Calculated properties

Q: What does DFT-r2SCAN give for CoNi₄Si₁₀ [I4/m, no. 87]?
A: The lattice constant a is 8.453 Å, the lattice constant c is 5.358 Å, the density is 4.983 g/cm³, the mean distance to the nearest neighbour is 2.306 Å, the shortest distance from Si to its first shell of neighbours is 2.303 Å and the longest distance from Si to its first shell of neighbours is 2.325 Å.

Task: estimate the WC result for orthorhombic lithium selenoindate (biaxially strained by -1% in the (010) plane).
Answer: hole mass (harmonic mean over directions) 0.477 m_e, energy relative to the unstrained cell 0.801 meV/atom and mean in-plane stress, positive in tension -0.483 GPa

Q: What does DFT-PBEsol give for ZrSi (zirconium monosilicide) [Cmmm, no. 65] (remark: doubtful: it includes the strain energy of another functional's geometry)?
A: The formation energy is -0.63 eV per atom.
As measured, ZrSi (phase not stated) has a formation enthalpy of -0.80224 eV/atom (298 K).

Task: estimate the revPBE+SOC result for Si3Ge2Sn [P3m1].
Answer: volume 24.3 Å³ per atom

Q: What does PW91 give for In₂O₂Te [I4/mmm, no. 139] (remark: doubtful: it includes the strain energy of another functional's geometry)?
A: The formation energy is -0.87 eV per atom.

Task: estimate the rev-vdW-DF2 result for Si7C6Ge [R3m] (at 8 GPa) (remark: doubtful: the cell's symmetry or starting geometry may have kept it from a lower structure).
Answer: change in volume -8.217 %

Q: What does DFT (LDA) give for InGaSe₂ [R3m, no. 160]?
A: The elastic constant C33 is 40.54 GPa, the elastic constant C44 is 12.15 GPa and the Poisson's ratio (Hill average) is 0.271.

Q: What does DFT-PBE give for InTe [Fm-3m]?
A: The volume is 30.7 Å³ per atom.
As measured, it has a volume of 29.22 Å³/atom (diffraction).

Q: What does HSE06@PBE give for tetragonal bismuth(III) oxychloride [P4/nmm, no. 129]?
A: The calculated band gap is 3.63 eV.
Experimentally, it has a band gap of 3.22 eV.

Q: What does revPBE give for a two-dimensional crystal of Hf₂Ti₂S₄TeSe₃ (-1.5% uniaxial strain along the shortest lattice vector) (remark: doubtful)?
A: The electron affinity is 5.26 eV.

Task: estimate the PBE+D3(BJ) result for W₄Se₇Te [P3m1, no. 156] (biaxially strained by -1.5% in the (0001) plane).
Answer: volume 19.9 Å³ per atom

Task: estimate the SevenNet-0 (machine-learned potential) result for CdO [Fm-3m].
Answer: highest zone-centre vibration of the computed cell 404.8 cm⁻¹

Q: What does DFT-PBE give for a two-dimensional crystal of ZrHf₃S₈ (constrained to the ZrPb₃S₈ lattice)?
A: The ionization potential is 6.64 eV.

Q: What does PET-OMAD-S (machine-learned potential) give for Hf₂CSi [R-3m, no. 166]?
A: The formation energy is -0.81 eV per atom.

Q: What does MACE-MPA-0 (machine-learned potential) give for Ta₈C₃N₅ [Pmm2, no. 25] (ordered Pmm2 structure with 46% unlike-atom pairs)?
A: The formation energy is -0.86 eV per atom.

Q: What does GW (G0W0 from PBE) give for Hg₃S₂Te [C2, no. 5] (biaxially strained by +1.2% in the (100) plane)?
A: The calculated smallest direct gap is 1.195 eV.

Task: estimate the DFT-r2SCAN result for LiSbCrO₄ [P4₃22, no. 95].
Answer: net magnetic moment 0.00 μB per atom

Task: estimate the DFT-PBE result for rock-salt NaCl [Fm-3m, no. 225] (at 2 GPa).
Answer: volume 21.6 Å³ per atom
When NaCl (Fm-3m) at ambient pressure is measured, the volume is 22.43 Å³/atom (298 K, diffraction).

Q: What does WC give for a two-dimensional crystal of Hf₂PtS₅Se?
A: The hole mass (harmonic mean over directions) is 0.283 m_e.

Q: What does PET-OMat-S (machine-learned potential) give for Zr₄ZnAlC₂ [P-6m2, no. 187]?
A: The elastic constant C44 is 51.36 GPa.

Q: What does WC give for a two-dimensional crystal of CuTe₂Cl (+2.4% equibiaxial in-plane strain)?
A: The electron affinity is 4.15 eV.

Task: estimate the rev-vdW-DF2 result for CdSn₂ZnO₄ [P4mm, no. 99].
Answer: calculated smallest direct gap 1.360 eV

Q: What does PET-OMat-S (machine-learned potential) give for Co₃GeSi₂ [Cmmm, no. 65] (biaxially strained by -1% in the (010) plane)?
A: The volume is 11.3 Å³ per atom.

Q: What does DFT-PBEsol give for Lu2O2S [P-3m1]?
A: The lattice constant a is 3.684 Å, the lattice constant c is 6.436 Å, the density is 9.088 g/cm³ and the mean distance to the nearest neighbour is 2.320 Å.
In experiments on it, a = 3.708 Å (powder XRD) and the density is 9.02 g/cm³ (hexagonal).

Task: estimate the DFT-PBEsol result for InGaZnO₄ (indium gallium zinc oxide) [R3m, no. 160] (+3% [0001] uniaxial strain).
Answer: lattice constant a 3.288 Å, lattice constant c 26.57 Å, density 6.285 g/cm³, mean distance to the nearest neighbour 1.998 Å, shortest distance from In to its first shell of neighbours 2.198 Å and longest distance from In to its first shell of neighbours 2.199 Å
Experiment gives InGaZnO4 (amorphous) a density of 5.9 g/cm³ (film, X-ray reflectivity).

Task: estimate the vdW-DF-cx result for Sn5O6 [P21/c].
Answer: mean electron effective mass 0.67 electron masses

Task: estimate the PBE+D3(BJ) result for Li₂FCl [P4/mmm, no. 123].
Answer: calculated smallest direct gap 6.748 eV

Task: estimate the PBE+D3 result for Cd5ZnS2Se4 [P3m1].
Answer: formation energy -0.65 eV per atom

Q: What does DFT-PBE give for La2Ru6InSi3 [Pmm2]?
A: The calculated band gap is 0.00 eV.

Q: What does MACE-MPA-0 (machine-learned potential) give for GaAlSb₂ [R3m, no. 160]?
A: The volume is 29.9 Å³ per atom.

Q: What does SevenNet-l3i5+D3(BJ) (machine-learned potential) give for W₃MoS₃Se₅ [P3m1, no. 156] (-2% [11-20] uniaxial strain)?
A: The volume is 18.8 Å³ per atom.

Task: estimate the DFT-PBE result for NbCd [Pmma].
Answer: density of states within about 0.2 eV of the Fermi level 0.810 states/eV per atom and mean Fermi velocity 3.644 10⁵ m/s